Computed values

1. orthorhombic palladium monosilicide, b is the shortest and c the longest lattice vector: r²SCAN cell length a 5.584 Å, cell parameter along the b axis 3.447 Å, c-axis length 6.134 Å [measured: a = 5.617, b = 3.391, c = 6.153 Å (diffraction, on the paper's own axes)]
2. a (111) superlattice of perovskite SrTiO3 and LaScO3, 3 and 1 cation planes in turn, stress-free, space group P1, pseudocubic axes a ≤ b ≤ c: r2SCAN+rVV10 (remark: not checked against measurements; its symmetry isn't settled) a-axis length 3.923 Å, unit-cell edge length b 3.938 Å, c-axis length 3.944 Å, V per formula unit 60.92 Å3, average bond angle at the anions bridging octahedra 164.2 °, max. cell-angle deviation from 90° 0.3 °
3. ZrO2 (polar orthorhombic Pca2₁) doped with Al on 6.25% of the cation sublattice and charge-balanced by vacancies on 1.56% of O sites, (001) layer biaxially strained by -1%, one Zr30Al2O63 quasirandom cell, no configurational averaging: r2SCAN+rVV10 (remark: not checked against measurements) cell length a 5.204 Å, cell parameter b 4.993 Å, unit-cell parameter c 5.099 Å
4. lanthanum-doped wurtzite Al0.75Sc0.25N (4.17% of cation sites), zero stress, one Al34Sc12La2N48 special quasirandom structure (SQS): r²SCAN (remark: not checked against measurements) cell length a 3.256 Å, unit-cell parameter c 5.075 Å
5. D022-TiGa3: r²SCAN cell length a 3.7616 Å, c-axis length 8.7313 Å [measured: a = 3.789, c = 8.734 Å (D022)]
6. Sr2TiO4 in the Ruddlesden-Popper structure, (001) film, +1% epitaxial strain, I4/mmm phase, ideal RP cell axes, a ≤ b: LDA (remark: not checked against measurements) a-axis length 3.873 Å, unit-cell edge length b 3.873 Å, c-axis length 12.299 Å, V per formula unit 92.23 Å3, average bond angle at the anions bridging octahedra 180.0 °
7. wz-Al0.67Sc0.33N alloyed with P at an anion fraction of 8.33%, zero stress, one Al32Sc16P4N44 special quasirandom structure (SQS): r2SCAN+rVV10 (remark: not checked against measurements) cell length a 3.317 Å, unit-cell parameter c 5.093 Å
8. rock salt Al0.67Sc0.33N with O on 6.25% of the anion sites and compensating vacancies on 2.08% of the cation sites, stress-free, one quasi-random Al31Sc16N45O3 cell: r2SCAN+rVV10 (remark: not checked against measurements) cell length a 4.211 Å
9. HfO2 (polar orthorhombic Pca2₁) doped with Cd on 6.25% of the cation sublattice and charge-balanced by vacancies on 3.12% of O sites, zero stress, one Hf30Cd2O62 special quasirandom structure (SQS): HSE06 (remark: not checked against measurements) cell length a 5.249 Å, cell parameter b 5.034 Å, unit-cell parameter c 5.100 Å
10. Ba3Ir4Ge16 (I4/mmm, no. 139): r²SCAN cell length a 6.557 Å, c-axis length 22.383 Å
11. NaCl-type AlN with 4.17% Sr and 4.17% Sn substitution on the cation sublattice, zero stress, one Al44Sr2Sn2N48 special quasirandom structure (SQS): r²SCAN (remark: not checked against measurements) cell length a 4.132 Å
12. Ca3AuN (Pm-3m, no. 221): r²SCAN cell length a 4.805 Å [measured: a = 4.822 Å (diffraction)]